Calculated properties

According to PBEsol, hexagonal HfZnIn (space group No. 194) (remark: without LO-TO splitting) has an ω$_{max}$(Γ) of 215 cm⁻¹.
At the PET-OMat-S (machine-learned potential) level, monoclinic Sn$_{5}$GeSi$_{3}$C (space group No. 8) (biaxial ε$_{∥}$ = -4.5%, (001) plane) (remark: without LO-TO splitting) shows an ω$_{max}$(Γ) of 537 cm⁻¹.
At the MACE-MPA-0+D3(BJ) (machine-learned potential) level, rhombohedral Ba$_{2}$AsPS$_{6}$ (space group No. 146) (remark: doubtful; without LO-TO splitting) shows an ω$_{max}$(Γ) of 577 cm⁻¹.
According to r²SCAN, rhombohedral MgZn$_{4}$S$_{5}$ (space group No. 160) (remark: without LO-TO splitting) has an ω$_{max}$(Γ) of 402 cm⁻¹.
At the r2SCAN+D3(BJ) level, BaO3 (space group Aea2) (at 7.5 GPa) (remark: without LO-TO splitting) shows an ω$_{max}$(Γ) of 952 cm⁻¹.
According to HSE06, rhombohedral CsBa$_{2}$O$_{6}$At (space group No. 148) (remark: without LO-TO splitting) has an ω$_{max}$(Γ) of 663 cm⁻¹.
According to PET-OMat-S (machine-learned potential), monoclinic RhTeS$_{2}$ (space group No. 12) (biaxial ε$_{∥}$ = +0.8%, (001) plane) (remark: without LO-TO splitting) has an ω$_{max}$(Γ) of 335 cm⁻¹.
At the rVV10 level, monoclinic SrPb$_{2}$O$_{2}$I$_{2}$ (space group No. 12) (biaxial ε$_{∥}$ = +1%, (001) plane) (remark: without LO-TO splitting) shows an ω$_{max}$(Γ) of 388 cm⁻¹.
At the HSE06 level, tetragonal Cr$_{5}$Ru$_{3}$ (space group No. 123) (remark: without LO-TO splitting) shows an ω$_{max}$(Γ) of 384 cm⁻¹.
According to LDA, CdZn3Se2STe (space group Cm) (remark: without LO-TO splitting) has an ω$_{max}$(Γ) of 287 cm⁻¹.
According to LDA, NiAs-type NbS (biaxial ε$_{∥}$ = -3%, (10-10) plane) (remark: without LO-TO splitting) has an ω$_{max}$(Γ) of 426 cm⁻¹.
At the PBEsol level, tetragonal MgS (space group No. 136) (biaxial ε$_{∥}$ = +1%, (110) plane) (remark: without LO-TO splitting) shows an ω$_{max}$(Γ) of 358 cm⁻¹. Experiment gives unstrained MgS (Fm-3m) a highest zone-centre phonon of 240 cm⁻¹ (infrared spectroscopy).
According to Stillinger-Weber (force field), rhombohedral HgZnTe$_{2}$ (space group No. 160) (remark: without LO-TO splitting) has an ω$_{max}$(Γ) of 269 cm⁻¹.
According to r²SCAN, orthorhombic NbRh$_{5}$ (space group No. 65) (biaxial ε$_{∥}$ = -2.4%, (001) plane) (remark: without LO-TO splitting) has an ω$_{max}$(Γ) of 269 cm⁻¹.
According to PBEsol, cubic MgHfNi$_{4}$ (space group No. 216) (remark: without LO-TO splitting) has an ω$_{max}$(Γ) of 367 cm⁻¹.
At the PBEsol level, CrAu2Pd (space group P4/mmm) (remark: without LO-TO splitting) shows an ω$_{max}$(Γ) of 209 cm⁻¹.
At the r²SCAN level, SnSi3 (space group Imm2) (+1.6% uniaxial strain along [001], other dimensions held) (remark: without LO-TO splitting) shows an ω$_{max}$(Γ) of 461 cm⁻¹.
According to HSE06, hexagonal CaRu$_{3}$SnGe (space group No. 187) (remark: doubtful; without LO-TO splitting) has an ω$_{max}$(Γ) of 283 cm⁻¹.
At the MACE-MPA-0 (machine-learned potential) level, rhombohedral BaLa$_{2}$Ni (space group No. 160) (remark: without LO-TO splitting) shows an ω$_{max}$(Γ) of 120 cm⁻¹.
At the HSE06 level, tetragonal YIn$_{2}$Al (space group No. 123) (remark: without LO-TO splitting) shows an ω$_{max}$(Γ) of 229 cm⁻¹.
According to PBEsol, monoclinic CdHgZn$_{2}$Se$_{4}$ (space group No. 8) (-2% axial strain in the [100] direction) (remark: without LO-TO splitting) has an ω$_{max}$(Γ) of 210 cm⁻¹.
At the MACE-MPA-0 (machine-learned potential) level, the beryllium silver lead oxide BeAg₂PbO₄ (space group #82) (remark: without LO-TO splitting) shows an ω$_{max}$(Γ) of 591 cm⁻¹.
At the CHGNet 0.3.0 (machine-learned potential) level, trigonal Cd$_{2}$ZnSe$_{3}$ (space group No. 156) (remark: without LO-TO splitting) shows an ω$_{max}$(Γ) of 191 cm⁻¹.
According to r²SCAN, monoclinic Zr$_{2}$CoSi$_{2}$ (space group No. 12) (remark: without LO-TO splitting) has an ω$_{max}$(Γ) of 421 cm⁻¹.